First-principles data

At the DFT (r2SCAN) level, NbV2MoB4 [Amm2, orthorhombic] shows a mass per unit volume of 6.969 g/cm³, a mean distance to the closest neighbouring atom of 2.057 Å, a unit-cell parameter a of 6.092 Å, a lattice constant b of 3.140 Å, a unit-cell parameter c of 8.319 Å and an avg. NN distance at the V site (7 neighbors) of 2.316 Å.

At the DFT-LDA level, body-centered cubic tantalum shows a V/N of 17 Å3/atom. When it is measured, the volume is 18.01 Å³/atom (diffraction).

According to rVV10, ZrTaSeTe3 [P3m1] (+0.5% biaxial strain in the (0001) plane) (remark: without LO-TO splitting) has a highest optical phonon frequency at Γ of 236 1/cm.

According to hybrid DFT (HSE06), LiAlI4 (lithium tetraiodoaluminate) [I-4, tetragonal] has a computed smallest direct gap of 4.951 eV.

According to optB86b-vdW, FeB-type titanium monosilicide (+1% equibiaxial strain in (001)) has a D(E) averaged from about 0.2 eV below to about 0.2 eV above E_F of 0.311 states/eV per atom, an elastic strain energy of 2.816 meV atom⁻¹ and an average of the two in-plane principal stresses (tension taken as positive) of 3.073 GPa.

According to DFT (PBEsol), Mo2C (dimolybdenum carbide) [Pnnm, orthorhombic] (lattice fixed to that of Nb2C) has a D(E) averaged from about 0.2 eV below to about 0.2 eV above E_F of 0.633 states/eV per atom, a direction-averaged Drude plasma frequency of 5.176 eV and a ρ × λ (directional average) of 8.903 10⁻¹⁶ Ω m².

According to DFT (PBEsol), PbSiGe6 [I-4, tetragonal] (+3% equibiaxial strain in (001)) has a D(E) averaged from about 0.2 eV below to about 0.2 eV above E_F of 0.053 states/eV per atom, an elastic strain energy of 13.46 meV atom⁻¹ and an average of the two in-plane principal stresses (tension taken as positive) of 2.795 GPa.

At the HISS+SOC level, Ge6STe5 [P-3m1, trigonal] shows a computed bandgap energy of 0.3 eV.

According to DFT (r2SCAN), MgCu2GeTe3Se [Cm, monoclinic] (lattice fixed to that of MgCu2SiTe3Se) has a wavenumber of the lowest-lying optical phonon at the Brillouin zone centre (negative if imaginary) of 48.14 1/cm.

According to r²SCAN+rVV10, Co4Ti3Ni [Im-3m, cubic] has a V/N of 12 Å3/atom.

At the DFT (r2SCAN) level, RhPdZnAl [P4mm, tetragonal] (pressurized to 3 GPa) shows a volume change of -1.567 %.

According to hybrid DFT (HSE06), RbBaAs [P63/mmc] (on the lattice of KBaAs) has a computed bandgap energy of 1.2 eV.

According to DFT (r2SCAN), Zr2InN [P63/mmc, hexagonal] (uniaxial [0001] strain of -0.75%) has a unit-cell parameter a of 3.299 Å, a unit-cell parameter c of 14.79 Å, a mass per unit volume of 7.417 g/cm³, a mean distance to the closest neighbouring atom of 2.482 Å, a minimum distance from In to its nearest neighbors of 3.106 Å and a distance from indium to the furthest atom in its first coordination sphere of 3.299 Å. Measurements on unstrained Zr2InN (MAX phase, P63/mmc) find a = 3.27, c = 14.83 Å. Measurements on unstrained Zr2InN (P63/mmc) find a density of 7.53 g/cm³ (theoretical density from lattice parameters).

According to DFT (PBEsol), LaCa4Mg [P4/mmm] (on the lattice of SrCa4Mg) has a D(E) averaged from about 0.2 eV below to about 0.2 eV above E_F of 1.638 states/eV per atom, a direction-averaged Drude plasma frequency of 2.706 eV, a Drude ħω_p (ab-plane component) of 3.099 eV, a Drude plasma frequency for light polarized along c of 1.660 eV, a ρ × λ (directional average) of 20.69 10⁻¹⁶ Ω m² and an in-plane ρλ product of 16.70 10⁻¹⁶ Ω m².

At the PBEsol+D3 level, Ga4PAs3 [Pm, monoclinic] shows a V/N of 22 Å3/atom.

According to mBEEF, CdZnSnSe4 [I-4] (+2% biaxial strain in the (001) plane, other dimensions held) has a computed bandgap energy of 1.4 eV.

At the DFT (r2SCAN) level, ZrIrZnIn [F-43m, cubic] (uniaxial [110] strain of +1%) shows a mass per unit volume of 11.09 g/cm³, a mean distance to the closest neighbouring atom of 2.822 Å, a minimum distance from In to its nearest neighbors of 2.821 Å, a distance from indium to the furthest atom in its first coordination sphere of 2.830 Å and a mean transverse strain ε_trans of -0.434 %.

At the HISS level, HfIrCuAl [F-43m, cubic] (remark: without LO-TO splitting) shows a highest optical phonon frequency at Γ of 260 1/cm.

According to r²SCAN+D3(BJ), Sn2PtS4Se2 [C2/m] (+1% biaxial strain in the (100) plane, other dimensions held) has a wavenumber of the lowest-lying optical phonon at the Brillouin zone centre (negative if imaginary) of 57.31 1/cm.

At the hybrid DFT (HSE06) level, Y2ScRh3Ni3In3 [Imm2, orthorhombic] (under biaxial strain of +1% in the (010) plane, other dimensions fixed) shows a computed bandgap energy of 0.0 eV.

According to DFT (PBEsol), RbCdYF6 [P312, trigonal] has a V/N of 20 Å3/atom.

At the hybrid DFT (HSE06) level, Zr2Si2TeSe [P4mm, tetragonal] (+2% equibiaxial strain in (110)) shows a wavenumber of the lowest-lying optical phonon at the Brillouin zone centre (negative if imaginary) of 81.54 1/cm.

At the DFT (r2SCAN) level, SnGe3Si6 [I-4m2, tetragonal] (-3% [110] uniaxial strain, lateral dimensions fixed) shows a mean distance to the closest neighbouring atom of 2.387 Å, a minimum distance from Sn to its nearest neighbors of 2.528 Å and a distance from tin to the furthest atom in its first coordination sphere of 2.528 Å.

At the r²SCAN+rVV10 level, MgZrNi2 [Fm-3m, cubic] shows a V/N of 15 Å3/atom.